Task: estimate the PET-OMat-S (machine-learned potential) result for a sheet of CoCrS2Br2 (+1% biaxial strain in its plane).
Answer: energy relative to the unstrained cell 1.639 meV/atom and mean in-plane stress, positive in tension 0.962 N/m

Q: What does PET-OMat-S (machine-learned potential) give for Ag8Cu7Al (P3m1, trigonal)?
A: The lowest optical phonon at the zone centre (negative if imaginary) is 15.95 cm⁻¹.

Task: estimate the PBE+rVV10L result for a 2D slab of SnZrTiS6.
Answer: electron affinity 5.90 eV

Task: estimate the MACE-MPA-0 (machine-learned potential) result for Ti3CrW2N6 (P-6, hexagonal).
Answer: elastic constant C44 88.66 GPa, Poisson's ratio (Hill average) 0.389, longitudinal speed of sound in a polycrystal 6.243 km/s, transverse speed of sound in a polycrystal 2.657 km/s and elastic Debye temperature 412.5 K

Task: estimate the PBEsol result for CuGaW2O8 (P2, monoclinic) (-1.5% equibiaxial strain in (100)).
Answer: longest distance from Cu to its first shell of neighbours 2.169 Å and strain normal to the (100) plane 1.575 %

Q: What does MACE-MPA-0 (machine-learned potential) give for RhCo3Pt (R3m) (+1.6% biaxial strain in the (0001) plane)?
A: The energy relative to the unstrained cell is 9.007 meV/atom and the mean in-plane stress, positive in tension is 6.693 GPa.

Task: estimate the PBEsol result for WReSe4 (P-6m2, hexagonal).
Answer: magnetic moment 0.00 μB/atom

Task: estimate the PBE result for CrTiHfN3 (I4mm, tetragonal).
Answer: magnetic moment 0.34 μB/atom

Q: What does MACE-MPA-0 (machine-learned potential) give for ZrGeSi2O8 (C2, monoclinic)?
A: The bulk modulus is 15 GPa.

Q: What does PBEsol give for beta′-AgZn (Pm-3m, cubic) (-2.25% equibiaxial strain in (001))?
A: The volume is 15.1 Å³/atom.
In experiments on unstrained AgZn (Pm-3m), the volume is 15.72 Å³/atom (diffraction).

Q: What does PBEsol give for Fe2CoNi (P4mm, tetragonal)?
A: The density of states within about 0.4 eV of the Fermi level is 1.090 states/eV per atom, the spin polarisation near the Fermi level is -26.92 % and the largest spin moment on one atom is 2.573 μB.

Task: estimate the PBEsol result for CoNiCuAl3 (Pm, monoclinic) (-2.25% equibiaxial strain in (010)).
Answer: density of states within about 0.4 eV of the Fermi level 0.420 states/eV per atom, spin polarisation near the Fermi level -6.63 %, largest spin moment on one atom 0.421 μB, energy relative to the unstrained cell 6.494 meV/atom and mean in-plane stress, positive in tension -3.889 GPa

Q: What does PBE give for Mn3AlC (Pm-3m, cubic)?
A: The formation energy is -0.24 eV/atom.

Q: What does r²SCAN give for ordered Sn0.5Ge0.5 (P2/c, monoclinic)?
A: The density of states within about 0.2 eV of the Fermi level is 0.434 states/eV per atom.

Task: estimate the HSE06 result for a 2D slab of SnS2.
Answer: theoretical smallest direct gap 2.755 eV

Task: estimate the mBJ result for w-BN (P6_3mc, hexagonal).
Answer: electron effective mass 0.44 m_e

Task: estimate the LDA+SOC result for HfTe2 (P-3m1, trigonal).
Answer: density of states within about 0.2 eV of the Fermi level 0.328 states/eV per atom and mean Fermi velocity 5.065 10⁵ m/s

Task: estimate the PBEsol result for ordered Ge0.5Si0.5O2 (C222_1, orthorhombic).
Answer: longest distance from Ge to its first shell of neighbours 1.745 Å

Q: What does PET-OMAD-S (machine-learned potential) give for Li2ScTaSe4 (P2/m, monoclinic)?
A: The formation energy is -1.23 eV/atom.

Task: estimate the PET-OMat-S (machine-learned potential) result for ZnTaN2 (P-6m2, hexagonal).
Answer: lowest optical phonon at the zone centre (negative if imaginary) 52.61 cm⁻¹

Q: What does PBE+D3(BJ) give for InAlN2 (P3m1) (+2.25% uniaxial strain along [1-100], other dimensions held)?
A: The hole mass (harmonic mean over directions) is 0.408 m_e, the energy relative to the unstrained cell is 5.159 meV/atom and the uniaxial stress, positive in tension is 5.527 GPa.

Q: What does PBE give for AgCu2Al (P3m1, trigonal) (remark: doubtful)?
A: The density of states within about 0.4 eV of the Fermi level is 0.254 states/eV per atom.

Q: What does PBEsol give for cubic TaN?
A: The volume is 10.5 Å³/atom.
In the lab, TaN (P6/mmm) shows a volume of 11.28 Å³/atom (diffraction).

Q: What does LDA give for Zr2Si3C3Sn2 (P3m1, trigonal)?
A: The density of states within about 0.2 eV of the Fermi level is 0.528 states/eV per atom.

Q: What does PBE give for Ga2Ge2O7 (Fd-3m)?
A: The theoretical smallest direct gap is 0.843 eV.

Q: What does optB88-vdW give for 1T-NbTe2 (P-3m1, trigonal) (remark: without LO-TO splitting)?
A: The highest zone-center phonon is 245 cm-1.
When NbTe2 (monoclinic distorted 1T, C2/m) is measured, the highest zone-centre phonon is 254.1 cm⁻¹ (Raman spectroscopy).

Task: estimate the PBE+D3 result for LiPSe2 (Cc, monoclinic) (remark: doubtful).
Answer: electron effective mass 0.39 m_e

Q: What does SevenNet-0 (machine-learned potential) give for Ti5Ge3 (P6_3/mcm, hexagonal) (uniaxial [0001] strain of +1.5%)?
A: The volume is 16.4 Å³/atom.
Experiment gives unstrained Ti5Ge3 (P63/mcm) a volume of 16.06 Å³/atom (diffraction).

Q: What does PBEsol give for Mg6As3Bi (R-3m, rhombohedral) (-1.5% equibiaxial strain in (0001))?
A: The lattice constant a is 9.014 Å, the lattice constant c is 10.48 Å, the density is 3.916 g/cm³, the mean distance to the nearest neighbour is 2.663 Å, the shortest distance from Bi to its first shell of neighbours is 2.869 Å and the longest distance from Bi to its first shell of neighbours is 2.869 Å.

Task: estimate the r²SCAN result for Sc7Cl10 (C2/m, monoclinic).
Answer: density of states within about 0.4 eV of the Fermi level 0.462 states/eV per atom

Task: estimate the MACE-MPA-0 (machine-learned potential) result for SnSi5 (Imm2, orthorhombic).
Answer: volume 22.8 Å³/atom

Task: estimate the optB88-vdW result for BaO (P4/nmm).
Answer: hole mass (harmonic mean over directions) 1.691 m_e